Compound; Symmetry; Theory; Result; lab value
ferrielectric CuInP2S6; -; r2SCAN+rVV10; "electron mass within layers 0.28 m_e; electron density of states mass 0.38 m_e; effective density of conduction states at 300 K 6e+18 per cm³; distance to the next conduction band 0.24 eV; hole mass 1.1 m_e; hole mass within layers 0.73 m_e"; -
Ni2 Rh1 Zn1; #65; r2SCAN; "permittivity at 633 nm (ε1) -12; permittivity at 633 nm (ε2) 19"; -
Ti4Al2CO; P-3m1; r2SCAN; mean interband ε2 from 800 to 2500 nm 36; -
Nb1 Ti1 V1 W1; #216; r2SCAN; "states at Fermi level with spin-orbit coupling 0.88 per eV per atom; cohesive energy with spin-orbit coupling 5.79 eV/atom"; -
Mg3Ga13; Amm2; r2SCAN; "states at the Fermi level per eV per atom of its element (Ga 4s) 0.12; states at the Fermi level per eV per atom of its element (Ga 4p) 0.30"; -
NH4NbO(C2O4)2·4H2O; #11; r2SCAN+rVV10; volume 8.9 Å³/atom; volume 9.36 Å³/atom (153 K, diffraction)
Bi2 Na3 Sc1 Se6; #12; r2SCAN+SOC; "valence spin splitting 0.00 meV; valence spin splitting coefficient α 0.00 eV Å; conduction spin splitting 0.00 meV; conduction spin splitting coefficient α 0.00 eV Å"; -
Ni4Pd; Immm; r2SCAN; "reflectance (450 nm) 68 %; reflectance (550 nm) 71 %; reflectance (633 nm) 72 %; reflectance (650 nm) 72 %"; -
C4H4N2OS; #14; r2SCAN+rVV10; mean electron mass 2.00 m_e; -
C12H16B2CaO6; #2; r2SCAN+rVV10; distance to the next valence band 0.01 eV; -
CuCoBr4; I-4; r2SCAN+U+rVV10 shifted to the HSE06 gap; "refractive index at 589 nm (across c) 2.46; refractive index at 589 nm (along c) 2.11"; -
K2 Li2 Se4 Zr1; #12; r2SCAN; "quadrupole coupling size (Li) 0.028 MHz; highest NQR line (Li) 0.016 MHz; field gradient Vzz (Zr) -3.93 ×10²¹ V/m²; field gradient's asymmetry (Zr) 0.41; quadrupole coupling size (Zr) 16.7 MHz; highest NQR line (Zr) 4.86 MHz"; -
Ba2 K1 Se5 U1; #71; HSE06; calculated least direct gap 1.58 eV; -
Cl6 K1 Os1; #15; r2SCAN+rVV10 shifted to the HSE06 gap; "refractive index at 589 nm (at 6° from c) 2.26; refractive index at 589 nm (along b) 2.38; refractive index at 589 nm (nearly perpendicular to the bc plane) 2.49"; -
As1 Ge2 Ru3 Sc3; #189; r2SCAN; "interband ε2 (3 eV) 22; interband ε2 (5 eV) 8.8"; -
Ag3 F12 Na4 Pb1; #204; r2SCAN; "calculated least direct gap 2.03 eV; calculated band gap with spin-orbit coupling 1.31 eV"; -
H1 O6 P2 Tl1; #2; r2SCAN; "field gradient Vzz (Tl) 5.99 ×10²¹ V/m²; field gradient's asymmetry (Tl) 0.83; field gradient Vzz (H) 1.88 ×10²¹ V/m²; field gradient's asymmetry (H) 0.17; quadrupole coupling size (H) 0.130 MHz; highest NQR line (H) 0.103 MHz"; -
Cu4 S16 Zr7; #160; r2SCAN; "electron density of states mass 0.37 m_e; effective density of conduction states at 300 K 5.7e+18 per cm³; distance to the next conduction band 0.25 eV; hole mass 1.0 m_e; hole density of states mass 2.8 m_e; effective density of valence states at 300 K 1.1e+20 per cm³"; -
Li2Fe2NpO6; C2/m; r2SCAN+U; "calculated least direct gap 1.19 eV; calculated band gap with spin-orbit coupling 1.03 eV"; -
C2 Ge1 S1 Sc4; #187; r2SCAN; "permittivity at 633 nm (ε1) 5.5; permittivity at 633 nm (ε2) 14"; -
ordered Ba0.5Sr0.5ClF; #99; r2SCAN+SOC; "valence split off energy 0.16 eV; valence spin splitting 0.00 meV; conduction spin splitting 0.00 meV"; -
H1 I2 Rb3; #164; HSE06; calculated band gap 4.31 eV; -
Hg4 Li1 Mg1 Sc2; #166; r2SCAN; energy of formation -0.45 eV/atom; -
Au1 In3 Pd2 Sc3; #189; r2SCAN; "plasma frequency 3.13 eV; rms Fermi velocity 4.03 ×10⁵ m/s; resistivity times mean free path 23.8 ×10⁻¹⁶ Ω m²; lowest plasma frequency 1.95 eV; highest plasma frequency 4.67 eV; resistivity times mean free path along best axis 11.9 ×10⁻¹⁶ Ω m²"; -